DFT results

Crystal & Symmetry & Method & Volume [A^3/atom] & lab value \\
\hline
Ag$_{2}$Na$_{3}$Br$_{5}$ & I4/mmm, tetragonal & HSEsol & 24.5 & - \\
Ag$_{2}$S & P4$_{2}$/nnm, tetragonal & r2SCAN+D4 & 22.8 & Ag2S (P21/c): volume = 18.93 Å³/atom (diffraction) \\
LiSrCa3C6N3 & R3m & r²SCAN & 13.5 & - \\
AlBaBO$_{4}$ & P31c, trigonal & r²SCAN & 12.7 & - \\
AlNaGe$_{2}$O$_{6}$ clinopyroxene & - & r²SCAN & 11.1 & - \\
Ga$_{2}$Fe$_{2}$Lu$_{2}$C & C2/m, monoclinic & r²SCAN & 15.9 & - \\
HfCa$_{2}$GeO$_{6}$ & P2$_{1}$/c, monoclinic & GGA-PBE & 11.9 & - \\
SiSBr$_{2}$ & P2$_{1}$/c, monoclinic & r2SCAN+D4 & 30.3 & - \\
SnCdTl$_{2}$Te$_{4}$ & I-42m, tetragonal & r2SCAN+rVV10 & 32.7 & volume = 32.02 Å³/atom (175 K, diffraction) \\
BeLiRbF$_{4}$ & Pna2$_{1}$, orthorhombic & r²SCAN & 14.2 & - \\
NbLiNa$_{2}$O$_{4}$ & Pc, monoclinic & r²SCAN & 14.0 & - \\
SnFe$_{7}$ & Im-3m, cubic & r²SCAN & 12.8 & - \\